Calculated properties

Q: What does PET-OMat-S (machine-learned potential) give for a neutral gallium vacancy (VGa) (site 4 of 6) in monoclinic Ga3P2As (space group Cm) (pure-element reservoirs, 36-atom supercell)?
A: The energy of formation is 3.50 eV.

Q: What does PBE give for the (11-20) surface of hexagonal Y-Cd compound YCd2 (space group P6/mmm) (9.9 Å thin film)?
A: The density of states within about 0.2 eV of the Fermi energy is 1.134 states/eV per atom.

Q: What does PBE+D3(BJ) give for rhombohedral rubidium lanthanum chloride (RbLaCl4) (space group R-3m)?
A: The elastic tensor component C33 is 29.97 GPa and the elastic tensor component C44 is 13.17 GPa.

Q: What does PBE+D3(BJ) give for trigonal TaMoS3Se (space group P3m1)?
A: The a-axis lattice constant is 3.259 Å and the unit cell dimension c is 12.13 Å.

Q: What does PBE give for monoclinic Y4TaSbNb2O16 (space group C2) (remark: doubtful)?
A: The hole effective mass (harmonic mean over directions) is 4.001 m₀.

Q: What does PET-OMat-S (machine-learned potential) give for cubic Fe-Ni compound Fe3Ni (space group Fm-3m)?
A: The bulk modulus B_0 is 160 GPa.

Q: What does PBE give for a neutral molybdenum vacancy (VMo) (site 1 of 2) in trigonal tungsten molybdenum nitride (WMoN2) (space group P3m1) (periodic cell with 32 atoms)?
A: The density of states within about 0.4 eV of the Fermi energy is 0.426 states/eV per atom.

Q: What does PBE give for L10 AgAu (space group P4/mmm)?
A: The density of states within about 0.4 eV of the Fermi energy is 0.277 states/eV per atom, the VRH shear modulus G is 27.38 GPa, the Young's modulus E in the Hill approximation is 76.11 GPa and the ΔE_mix vs. Fm-3m Au and Fm-3m Ag is -61.71 meV per atom.

Q: What does HSE06 give for the (110) surface of B1 ZnO (6.0 Å thin film)?
A: The valence band maximum below the vacuum level is 6.16 eV.
Measurements on ZnO (P63mc) find an ionisation energy of 7.3 eV (n-type, photoelectric emission).

Q: What does PBE give for hexagonal Au-Ag compound Au3Ag5 (space group P-6m2)?
A: The density of states within about 0.4 eV of the Fermi energy is 0.302 states/eV per atom.

Task: estimate the HSE06 result for the (11-20) surface of trigonal Ge3SSeTe (space group P3m1) (6.0 Å thin film) (remark: doubtful: the cells may differ in a second way, such as a distortion that only some of them made, so their differences needn't come from the stated change).
Answer: theoretical minimum direct energy gap 0.931 eV

Q: What does PBE give for the neutral molybdenum self-interstitial (Mo_i) in trigonal tungsten molybdenum telluride (WMoTe4) (space group P-3m1) (pure-element reservoirs, 36-atom supercell) (remark: doubtful: it includes the strain energy of another functional's geometry)?
A: The energy of formation is 3.44 eV.

Q: What does HSE03 give for a neutral chlorine vacancy (VCl) (next to 1 Cd and 2 Mg) in a sheet of magnesium cadmium chloride (MgCdCl4) (periodic cell with 24 atoms) (remark: doubtful)?
A: The electron affinity is 4.28 eV.

Task: estimate the r2SCAN+SOC result for a film, in (10-11) orientation, of Th-Cu compound ThCu2 (≈10 Å thick, Cu → Al substitution at the outermost Cu sites).
Answer: theoretical bandgap 0.00 eV

Q: What does PET-OMAD-S+D3(BJ) (machine-learned potential) give for hexagonal indium sulfide (InS) (space group P6_3/mmc)?
A: The volume is 24.7 Å^3/atom.
Experiment gives InS (Pnnm) a volume of 23.29 Å³/atom (diffraction).

Task: estimate the PET-OMat-S (machine-learned potential) result for tetragonal Ti-Au-Cu compound TiAuCu2 (space group P4/mmm).
Answer: bulk modulus B_0 135 GPa